Calculated properties

IrAgCu6 (P4/mmm) by PBEsol → lowest optical phonon at the zone centre (negative if imaginary) 100.4 cm⁻¹, resistivity from phonons at 300 K (in the basal plane) 7.433 μΩ cm, resistivity from phonons at 300 K (along c) 7.260 μΩ cm, electron-phonon coupling constant λ 0.156, electrons' mean free path at 300 K 16.48 nm
ordered Mg0.5Zn0.5O (P63mc) by HSE06 → computed band gap 3.4 eV [observed: Mg0.5Zn0.5O (alloy, P63mc): band gap = 4.5 eV (film)]
Ba2Y2O5 (Ima2) by HSE06 → highest zone-centre vibration of the computed cell 649.4 cm⁻¹
GaAl4As3Sb2 (R3m) by PBEsol → formation energy -0.3 eV per atom
In6N2PAs3 (P3m1) by MACE-MPA-0 (machine-learned potential) → lowest optical phonon at the zone centre (negative if imaginary) 26.24 cm⁻¹
GdAlO3 (R-3c) by r2SCANh → largest spin moment on one atom 6.783 μB [observed: GdAlO3 (Pnma): ordered moment = 6.1 μB (for Gd, below 0.83 of the Néel temperature, neutron diffraction)]
InGaAl3P5 (Imm2), +1% biaxial strain in the (001) plane, other dimensions held by HISS → computed smallest direct gap 2.617 eV
Na2PbGeTe4 (I-42m) by r2SCAN+rVV10 → formation energy -0.6 eV per atom
ScGaAl2N4 (Pm) by PET-MAD-S 1.6 (machine-learned potential) → bulk modulus 180 GPa
MgHfGeO5 (Cmc21) by PBEsol → shear modulus (Hill average) 67.47 GPa, Young's modulus (Hill average) 177.1 GPa, highest zone-centre vibration of the computed cell 756.0 cm⁻¹, energy of mixing from MgGe2O5 and MgHf2O5 in the Cmcm structure 35.20 meV/atom, Poisson's ratio (Hill average) 0.312, longitudinal speed of sound in a polycrystal 6.341 km/s
SrY2F8 (C2/m), -1% uniaxial strain along [001] by HSE06+BSE → binding energy of the lowest direct exciton 1.693 eV, energy of the lowest bright exciton 7.796 eV, refractive index at 589 nm with excitons 1.635
TiV4W (F-43m) by PBEsol → bulk modulus 206 GPa
Pt2ZrTiS4Se4 (C2/m) by r2SCAN+D3(BJ) (remark: without LO-TO splitting) → highest zone-center phonon frequency 323 cm⁻¹
InSnSb (P63mc), +2.4% strain applied along the [0001] axis by PBEsol → density of states within about 0.2 eV of the Fermi level 0.450 states/eV per atom, energy relative to the unstrained cell 1.983 meV/atom, uniaxial stress, positive in tension 1.006 GPa
SnZnSe2 (Pmmn) by rVV10 → volume 27 Å³ per atom
ordered InP0.75As0.25 (P3m1), under uniaxial strain of +2.4% in the [0001] direction, other dimensions fixed by PBEsol (remark: without LO-TO splitting) → highest zone-center phonon frequency 312 cm⁻¹
PbCd2S3 (Imm2) by AM05 (remark: doubtful) → hole mass (harmonic mean over directions) 1.240 m_e
Zr2SSe2Te (Cm) by r2SCAN+D3(BJ) (remark: doubtful: the gap is so narrow that the bands may be crossed or inverted) → computed band gap 0.0 eV
V2TaNbC4 (Pmm2) by PBEsol → elastic Debye temperature 760.3 K
Au2Ga2S3Se (C2) by GAM → volume 25 Å³ per atom
CaCdGe (P4/nmm) by r2SCAN → volume 24 Å³ per atom
KSr2Ca3 (P4/mmm) by PET-MAD-S 1.6 (machine-learned potential) → elastic constant C44 9.55 GPa, Poisson's ratio (Hill average) 0.232, longitudinal speed of sound in a polycrystal 3.321 km/s, transverse speed of sound in a polycrystal 1.962 km/s, elastic Debye temperature 174.5 K
Pt2CoAl3 (P4/mmm), -0.75% strain applied along the [110] axis by PBEsol → lowest optical phonon at the zone centre (negative if imaginary) 51.35 cm⁻¹
In3PAs2 (Imm2) by r2SCAN → volume 28 Å³ per atom